Simulation summary

Within MS-B86bl, monoclinic Nb17O47 in P2/m (keeping the W17O47 lattice) is found to have a mean density of states in a window of roughly ±0.4 eV centred on EF of 0.476 states/eV per atom.
cubic CaCo3O12V4 in Im-3 was studied in r2SCAN meta-GGA, where its a-axis lattice constant equals 7.320 Å, its ρ_calc equals 5.187 g cm⁻³ and its average nearest-neighbor distance ⟨dNN⟩ equals 1.973 Å. As measured, CaCo3O12V4 (Im-3) has a = 7.343 Å.
Within DFT (PBEsol), tetragonal Cd4Se5Sn in I4/mmm is found to have a mean atomic volume of 23.1 Å³/atom.
Within DFT (PBEsol), tetragonal Ba2F6Fe in I4/mmm (ferromagnetic (101) planes stacked antiferromagnetically) is found to have a total magnetic moment per atom of 0.00 Bohr magnetons per atom.
tetragonal Mg2P2Pd5 in P4/mmm was studied in r²SCAN+rVV10, where its mean density of states in a window of roughly ±0.2 eV centred on EF equals 0.204 states/eV per atom.
hexagonal BGaN2 in P-6m2 was studied in GW (G₀W₀@HSE06), where its computed direct band gap equals 3.665 eV.
tetragonal bismuth oxide bromide in P4/nmm was studied in rev-vdW-DF2, where its strong optical absorption onset E_onset at 10 μm⁻¹ equals 3.171 eV, its reflectance R at λ = 589 nm equals 24.50 %, its RI at 589 nm equals 2.960, its absorption index k at 589 nm equals 0.000, its RI at 193 nm equals 1.286 and its absorption index k at 193 nm equals 2.099. Experimentally, BiOBr (layered BiOBr, P4/nmm) has a refractive index of 2.2 (nanostructure, at 1550 nm, in the basal plane, spectral ellipsometry).
cubic F6GeNb in Fm-3m was studied in rSCAN (remark: doubtful: the average over energy may be far from the value at the Fermi level itself, and can even change the other way), where its mean density of states in a window of roughly ±0.2 eV centred on EF equals 1.812 states/eV per atom.
Within DFT (PBEsol), orthorhombic Au6GaZn in Pmmm (remark: doubtful) is found to have a reflectance R at λ = 589 nm of 76.85 %, an absorption index k at 589 nm of 3.738 and a RI at 193 nm of 1.606.
Within DFT-LDA, orthorhombic Fe3Zn in Immm (remark: doubtful: it includes the strain energy of another functional's geometry) is found to have an energy relative to the Fm-3m phase of -24.38 meV/atom.
rhombohedral InMgO6ScSi in R3 (keeping the MgAlInSiO6 lattice) was studied in HSE12s, where its computed bandgap energy equals 5.92 eV.
tetragonal Ir2ZnZr2 in P4/mbm was studied in TM (remark: doubtful: it includes the strain energy of another functional's geometry), where its formation energy equals -0.53 eV per atom.
orthorhombic BrCrI2 in Ama2 was studied in optPBE-vdW (remark: not the ground state), where its highest spin moment of any atom equals 2.991 Bohr magnetons.
orthorhombic PZO in Amm2 (-0.75% [001] uniaxial strain) was studied in r2SCAN meta-GGA, where its computed bandgap energy equals 3.11 eV.
Within rMGGAC, trirutile-type nickel tantalate is found to have a total magnetic moment per atom of 0.22 Bohr magnetons per atom.
Within DFT (PBEsol), tetragonal Au3Hf2Rh in P4mm (remark: doubtful: two programs disagree under PBEsol) is found to have a RI at 193 nm of 1.375.
Within HSE06 hybrid DFT, monoclinic GeO5PbTi in C2/c (external pressure of 16 GPa) is found to have a computed bandgap energy of 2.75 eV.
Within HSE06 hybrid DFT, AuAlSnSe4 in C2 (I-4 order) is found to have a median ħω of optical transitions of 4.713 eV.
Within r²SCAN+rVV10+SOC, orthorhombic aluminium oxybromide in Pmmn is found to have an electron effective mass m* of 0.32 m_e.
trigonal Co7NiRh2 in P3m1 (external pressure of 20 GPa) was studied in DFT (PBEsol), where its total magnetic moment per atom equals 1.24 Bohr magnetons per atom.
tetragonal carbon dioxide in P42/mnm (external pressure of 4 GPa) was studied in DFT-LDA (remark: without LO-TO splitting), where its top zone-centre optical mode equals 2391 cm^-1. Experimentally, CO2 (alpha-CO2 (cubic), Pa-3) has a highest zone-centre phonon of 2344 cm⁻¹ (film, 65 K, infrared transmission spectroscopy).
TiW2Al5 in P4/mmm was studied in EAM (force field), where its arithmetic mean of the Voigt and Reuss shear moduli equals 27.03 GPa, its polycrystalline Young's modulus (Hill) equals 74.91 GPa, its stiffness matrix element C11 equals 139.9 GPa, its stiffness matrix element C12 equals 116.9 GPa, its stiffness matrix element C13 equals 92.50 GPa and its stiffness matrix element C33 equals 117.2 GPa.
rhombohedral ordered Tl2Se0.5S0.5 in R-3m was studied in MACE-MPA-0 (machine-learned potential), where its bulk modulus equals 14 GPa.
Within AM05, Mn3CoGa4 in P4/mmm is found to have a mean density of states in a window of roughly ±0.2 eV centred on EF of 0.451 states/eV per atom, an electron spin polarization in an energy window around EF of -24.18 % and a highest spin moment of any atom of 2.442 Bohr magnetons.
monoclinic BIn5P6 in C2/m (external pressure of 5 GPa) was studied in r2SCAN meta-GGA, where its mean density of states in a window of roughly ±0.4 eV centred on EF equals 0.292 states/eV per atom.
Ti2NbCo6Ni3 in R3m was studied in DFT (PBEsol), where its mean atomic volume equals 11.3 Å³/atom.
orthorhombic AlGa2In2Sb5 in C2221 was studied in r2SCAN meta-GGA, where its mean atomic volume equals 31.4 Å³/atom.
Within r2SCAN meta-GGA, Heusler TiRu2Ga in Fm-3m is found to have an a-axis lattice constant of 6.067 Å, a ρ_calc of 9.510 g cm⁻³ and an average nearest-neighbor distance ⟨dNN⟩ of 2.627 Å.
trigonal In4NP2Sb in P3m1 (P3m1 ordered phase, 10% dissimilar pairs) was studied in r2SCAN meta-GGA, where its ρ_calc equals 5.446 g cm⁻³, its average nearest-neighbor distance ⟨dNN⟩ equals 2.455 Å, its a-axis lattice constant equals 4.130 Å and its c equals 27.12 Å.
Within DFT (PBEsol), orthorhombic CGeSiSn in I212121 (-1% [010] uniaxial strain) is found to have a mean atomic volume of 17.7 Å³/atom.
Within HSE06 hybrid DFT, orthorhombic InMn2 in Cmcm (remark: not the ground state; doubtful: it relaxed to a cell whose proportions differ from the given one's by over 8%) is found to have a computed bandgap energy of 0.00 eV.
Within MACE-MPA-0 (machine-learned potential), hexagonal iron germanide (-1.5% [0001] uniaxial strain) is found to have a strain energy Es of 2.510 meV/atom and a uniaxial tensile stress (negative in compression) of -3.822 GPa.